Volume: calculated and measured

UBe13 (Fm-3c)
- expt.: 9.67 Å³/atom (diffraction)
- calculated, r2SCAN: 9.55 Å³/atom

C5H8BrCuF2NO2 (P21/m)
- expt.: 10.76 Å³/atom (89 K, diffraction)
- calculated, r2SCAN+rVV10: 10.31 Å³/atom

C4H8AgNO4S2 (P21/c)
- expt.: 10.65 Å³/atom (296 K, diffraction)
- calculated, r2SCAN+rVV10: 10.06 Å³/atom

75R-SiC
- expt.: 10.34 Å³/atom (diffraction)
- expt.: 10.36 Å³/atom (diffraction)
- calculated, r2SCAN: 10.33 Å³/atom
- calculated, MEAM (force field): 10.35 Å³/atom
- calculated, PET-OMAD-S (machine-learned potential): 10.35 Å³/atom